Simulation summary

We ran DFT-HSE06 on ThO(CO3) (space group Amm2) (remark: without LO-TO splitting) and found that its highest Γ-point phonon frequency is 1505 cm-1.

We ran r2SCAN+rVV10 on Cd2AlCl5 (space group I222) (remark: without LO-TO splitting) and found that its highest Γ-point phonon frequency is 483 cm-1.

When KScW2O8 (space group P-3m1) is calculated with DFT-r2SCAN (remark: without LO-TO splitting), the highest Γ-point phonon frequency is 1018 cm-1.

We ran r2SCAN+rVV10 on Be2SbI (space group I-42d) (remark: without LO-TO splitting) and found that its highest Γ-point phonon frequency is 590 cm-1.

We ran DFT-r2SCAN on Sr2TaSbO6 (space group C2/m) (remark: without LO-TO splitting) and found that its highest Γ-point phonon frequency is 753 cm-1.

When MgBe2P2 (space group P-3m1) is calculated with r2SCAN+rVV10 (remark: without LO-TO splitting), the highest Γ-point phonon frequency is 531 cm-1.

When Pb2Os(CN)6 (space group P-3) is calculated with r2SCAN+rVV10 (remark: without LO-TO splitting), the highest Γ-point phonon frequency is 2181 cm-1.

We ran DFT-PBEsol on MgTiO(PO4)F (space group P2_12_12_1) (remark: without LO-TO splitting) and found that its highest Γ-point phonon frequency is 1074 cm-1.

We ran DFT-r2SCAN on 9R-BaGeO3 (space group R-3m) (remark: without LO-TO splitting) and found that its highest Γ-point phonon frequency is 718 cm-1.

When PbZrS3 (space group Pnma) is calculated with r2SCAN+rVV10 (remark: without LO-TO splitting), the highest Γ-point phonon frequency is 342 cm-1.

When Tl3AsTe3 (space group P1) is calculated with r2SCAN+rVV10 (remark: without LO-TO splitting), the highest Γ-point phonon frequency is 201 cm-1.

When SrClF (space group P-62m) is calculated with DFT-r2SCAN (remark: without LO-TO splitting), the highest Γ-point phonon frequency is 267 cm-1.

We ran r2SCAN+rVV10 on Na3YCl6 (space group R-3) (remark: without LO-TO splitting) and found that its highest Γ-point phonon frequency is 276 cm-1.

We ran r2SCAN+rVV10 on cubic K3AlF6 (remark: without LO-TO splitting) and found that its highest Γ-point phonon frequency is 608 cm-1.

When In2IBr (space group C2/m) is calculated with DFT-r2SCAN (remark: without LO-TO splitting), the highest Γ-point phonon frequency is 93 cm-1.

When BiB3S6 (space group P-6c2) is calculated with r2SCAN+rVV10 (remark: without LO-TO splitting), the highest Γ-point phonon frequency is 980 cm-1.

We ran DFT-r2SCAN on PbLuCuSe2S (space group Cmcm) (remark: without LO-TO splitting) and found that its highest Γ-point phonon frequency is 289 cm-1.

When Li2BeF4 (space group Cmcm) is calculated with r2SCAN+rVV10 (remark: without LO-TO splitting), the highest Γ-point phonon frequency is 921 cm-1.

When Ba6B14O27 (space group C2) is calculated with DFT-r2SCAN (remark: without LO-TO splitting), the highest Γ-point phonon frequency is 1565 cm-1.

We ran r2SCAN+rVV10 on LiAlF4 (space group P2_1/c) (remark: without LO-TO splitting) and found that its highest Γ-point phonon frequency is 718 cm-1.

When cubic CsPbCl3 (space group Pm-3m) is calculated with r2SCAN+rVV10 (remark: without LO-TO splitting), the highest Γ-point phonon frequency is 142 cm-1.

When LiCaYN2 (space group P3m1) is calculated with r2SCAN+rVV10 (remark: without LO-TO splitting), the highest Γ-point phonon frequency is 551 cm-1.

We ran r2SCAN+rVV10 on rhombohedral GeSe (remark: without LO-TO splitting) and found that its highest Γ-point phonon frequency is 175 cm-1. In experiments on GeSe (gamma, hexagonal layered, P63mc), the highest zone-centre phonon is 269 cm⁻¹ (Raman spectroscopy).

We ran DFT-r2SCAN on MoO3 (space group R3c) (remark: without LO-TO splitting) and found that its highest Γ-point phonon frequency is 1021 cm-1. Experimentally, MoO3 (Pnma) has a highest zone-centre phonon of 996 cm⁻¹ (298 K, b_u Mo-O1 stretch, infrared spectroscopy).